Simulation summary

| Formula | Symmetry | Case | Functional | Remark | Result | observed |
|---|---|---|---|---|---|---|
| SC16 GaAs | Pa-3 | (110) surface, 4.9 Å film | DFT-HSE06 | doubtful: the cells may differ in a second way, such as a distortion that only some of them made, so their differences needn't come from the stated change | calculated lowest direct bandgap 1.329 eV | bulk GaAs (F-43m): band gap 1.43 eV (bulk) |
| ZrSnSe₄ | P2/m, monoclinic | two-dimensional crystal, 1-layer | PBE+D3(BJ) | - | cleavage energy 0.39 J m⁻² | - |
| TiSiC2 | P3m1 | V substituting for Ti, 1 in 9 | DFT-PBEsol | - | lattice parameter a 3.222 angstrom; unit-cell parameter c 5.086 angstrom; average of the 4 shortest interatomic distances from the doping site 1.915 angstrom; volumetric strain based on volume per atom -0.584 % | - |
| In₃PAsSb | Imm2, orthorhombic | (100) face, slab thickness = 4.4 Å | revPBE+D3(BJ) | doubtful: it includes the strain energy of another functional's geometry | surface formation energy 0.66 J m⁻² | - |
| MgPt₂In₃ | R3m, rhombohedral | neutral missing Mg atom (V_Mg), 24-atom supercell | DFT-PBEsol | - | DOS within ~0.4 eV of EF 0.416 states/eV per atom | - |
| Ta5NbN6 | P-62m | C substituting for N (next to 1 Nb and 4 Ta), 16.7% C | TPSS | - | DOS within ~0.4 eV of EF 0.125 states/eV per atom | - |
| In₄Ga₂Se₅S | Cm, monoclinic | two-dimensional crystal, 2 layers thick | PBE+D3(BJ) | - | average distance from each atom to its closest neighbor 2.551 angstrom; out-of-plane distance between the outermost atoms 13.60 angstrom; average spacing between neighboring layers 8.205 angstrom | - |
| ZrSiO | P4/nmm | neutral Si vacancy, 24-atom cell, from the pure elements | DFT-r2SCAN | - | ΔEf 1.09 eV | - |
| orthorhombic GeSe | - | two-dimensional crystal, 2 layers thick | rev-vdW-DF2 | - | average distance from each atom to its closest neighbor 2.554 angstrom; out-of-plane distance between the outermost atoms 8.122 angstrom; average spacing between neighboring layers 5.547 angstrom | - |
| SnF₂ | P4₁2₁2, tetragonal | (001) face, slab thickness = 10.6 Å | DFT-PBE | - | surface formation energy 0.14 J m⁻² | - |
| LaYTa₂O₈ | P2, monoclinic | Nb-for-Ta substitution (Nb_Ta) (site 1 of 2), 1 out of 4 | DFT-r2SCAN | - | calculated maximum bandgap in the neighbourhood of the Fermi energy 4.046 eV; calculated E_gap (HOMO-LUMO) 4.046 eV | - |
| GaB₄N₅ | R3m, rhombohedral | C-for-N substitution (C_N) (site 1 of 5), x_C = 6.67% | DFT-r2SCAN | doubtful | total magnetization of the cell 0.120 μ_B; largest atomic spin magnetic moment 0.033 μ_B | - |
| SnGeO4 | Cmmm | (100) surface, 12.9 Å film | DFT (LDA) | - | CBM depth below vacuum 7.51 eV | - |
| TaW₆ | Fmmm, orthorhombic | - | DFT-PBEsol | - | DOS within ~0.2 eV of EF 0.387 states/eV per atom; polycrystalline shear modulus in the Voigt-Reuss-Hill approximation 142.4 GPa; Young's modulus (Voigt–Reuss–Hill average) 369.8 GPa; ν (Hill average) 0.298; longitudinal sound velocity vl (polycrystalline) 5.089 km/s; speed of sound (shear waves, polycrystal) 2.727 km/s | - |
| B2 CsCl | - | - | DFT-PBEsol | - | lattice parameter a 4.064 angstrom | a = 4.11 Å (CsCl type, 298 K) |
| Nb₂CN | P3̄m1, trigonal | neutral C-on-N antisite defect (C_N), 36-atom simulation cell, +2% equibiaxial strain parallel to (0001) | DFT-PBEsol | - | mean outward displacement of first-shell atoms from the defect site -0.009 angstrom; greatest distance moved by any host atom 0.022 angstrom | - |
| MoN | P6₃/mmc, hexagonal | Mn-for-Mo substitution (Mn_Mo) (site 1 of 2), x_Mn = 25% | DFT-PBEsol | - | DOS within ~0.4 eV of EF 0.475 states/eV per atom; spin polarisation in the vicinity of the Fermi level 20.02 %; total magnetization of the cell 2.112 μ_B; largest atomic spin magnetic moment 2.164 μ_B | - |
| SnGe7Se5Te2S | Pm | - | rev-vdW-DF2 | - | me* 0.23 m_0 | - |
| Mn2Fe2Co | C2/m | - | PET-OMat-S (machine-learned potential) | without LO-TO splitting | top zone-centre optical mode 294 cm⁻¹ | - |
| HfTaTe4 | P2/m | sheet, 1 layer | r2SCAN+D3(BJ) | - | vacuum work function 4.52 eV | - |
| ordered Cs₀.₅Rb₀.₅NiCl₃ | P6̄m2, hexagonal | - | MACE-MPA-0+D3(BJ) (machine-learned potential) | - | polycrystalline shear modulus in the Voigt-Reuss-Hill approximation 11.10 GPa; Young's modulus (Voigt–Reuss–Hill average) 28.49 GPa; highest Γ-point phonon frequency of the simulation cell 277.3 cm⁻¹; mixing energy relative to CsNiCl₃ and RbNiCl₃ in the P63/mmc structure 1.814 meV atom⁻¹; ν (Hill average) 0.283; longitudinal sound velocity vl (polycrystalline) 3.232 km/s | - |
| rock-salt InN | - | (001) face, slab thickness = 9.3 Å | LDA (VWN) | doubtful: it includes the strain energy of another functional's geometry | surface formation energy 1.10 J m⁻² | - |
| ordered Al₀.₅In₀.₅N | P4̄m2, tetragonal | - | DFT-r2SCAN | doubtful: it includes the strain energy of another functional's geometry | mixing energy relative to InN and AlN in the F4̄3m structure 59.82 meV atom⁻¹ | - |
| ordered TaAs₀.₅P₀.₅ | - | (010)-cut slab, t_film ≈ 8 Å, surface ∥ parent {100}_tet, Bi replacing the outermost As | DFT (LDA) | - | DOS within ~0.2 eV of EF 0.445 states/eV per atom | - |
| PbO | Pmn2₁, orthorhombic | two-dimensional crystal, 1-layer | HSE06@PBE | - | IP 5.52 eV | - |
| AlN | P6̄m2, hexagonal | - | DFT (LDA) | doubtful: it relaxed to a cell whose proportions differ from the given one's by over 8% | cell volume per atom 11.2 Å^3/atom | AlN (P63mc): volume 10.43 Å³/atom (diffraction) |
| In2SeS | - | Sb substituting for Se in a sheet, 1 in 8 | optB86b-vdW | doubtful: it includes the strain energy of another functional's geometry | substitution energy E_sub 2.16 eV | - |
| ordered W₀.₅Mo₀.₅O₃ | Pc, monoclinic | neutral missing O atom (V_O) (site 1 of 6), 32-atom host supercell, chemical potentials taken from the elemental phases | DFT-PBEsol | - | ΔEf 3.80 eV | - |
| CuTe2Cl | P21/c | - | PET-OMat-S+D3(BJ) (machine-learned potential) | - | cell volume per atom 25.4 Å^3/atom | volume 27.39 Å³/atom (diffraction) |
| mitrofanovite Pt₃Te₄ | R3̄m, rhombohedral | neutral missing Pt atom (V_Pt) (next to 6 Te), 28-atom supercell | r2SCAN+SOC | - | DOS within ~0.4 eV of EF 0.454 states/eV per atom | - |
| GeO₂ | P4₃2₁2, tetragonal | - | SevenNet-l3i5 (machine-learned potential) | - | cell volume per atom 15.8 Å^3/atom | GeO2 (P42/mnm): volume 9.21 Å³/atom (diffraction) |
| 10H-PbI₂ | - | - | DFT-PBEsol | - | calculated lowest direct bandgap 2.160 eV | PbI2 (P-3m1): band gap 2.32 eV (298 K, direct) |